{"compound": "Ca2RuRhGe2", "space_group": "No. 115", "method": "PBEsol", "volume [Å³ per atom]": 20.0}
{"compound": "Sr3OTe2", "space_group": "No. 164", "method": "LDA", "volume [Å³ per atom]": 27.7}
{"compound": "Ta3Au2", "space_group": "No. 139", "method": "HSE06", "volume [Å³ per atom]": 17.5}
{"compound": "TiNbGaAl", "space_group": "Pmmm", "system": "-2% biaxial strain in the (100) plane", "method": "PBEsol", "volume [Å³ per atom]": 15.5}
{"compound": "Au2ZnGeS4", "space_group": "No. 82", "method": "r2SCAN", "volume [Å³ per atom]": 21.1}
{"compound": "VMnSi2", "space_group": "No. 216", "method": "LDA", "volume [Å³ per atom]": 11.5}
{"compound": "Rh2CuAl3", "space_group": "No. 123", "method": "r2SCAN", "volume [Å³ per atom]": 13.1}
{"compound": "Pt2Au3", "space_group": "No. 166", "system": "-2% (0001) biaxial strain", "method": "r2SCAN", "volume [Å³ per atom]": 16.2}
{"compound": "La3Sb2Te", "space_group": "No. 164", "method": "r2SCAN+SOC", "volume [Å³ per atom]": 35.0}
{"compound": "Pb2SSe", "space_group": "I41/amd", "system": "at 3 GPa", "method": "PBEsol", "volume [Å³ per atom]": 25.8}
{"compound": "Pb2Zn3S2Se3", "space_group": "R3m", "method": "WC", "volume [Å³ per atom]": 26.5}
{"compound": "Ti2TaSn", "space_group": "No. 40", "method": "r2SCAN", "volume [Å³ per atom]": 18.1}
{"compound": "Sc4PAs3", "space_group": "No. 65", "system": "-3% [010] uniaxial strain", "method": "PET-OMat-S (machine-learned potential)", "volume [Å³ per atom]": 19.8}
{"compound": "KAuF6 (potassium hexafluoroaurate(V))", "space_group": "No. 148", "method": "r2SCAN+D3(BJ)-ATM", "volume [Å³ per atom]": 14.3, "measured": "KAuF6 (R-3m): volume = 14.83 Å³/atom (diffraction)"}
{"compound": "Sc2InAl2N5", "space_group": "No. 107", "method": "PET-OMAD-S (machine-learned potential)", "volume [Å³ per atom]": 10.5}
{"compound": "YBiSbInO6", "space_group": "No. 146", "system": "pressurized to 2 GPa", "method": "HSE06", "volume [Å³ per atom]": 15.7}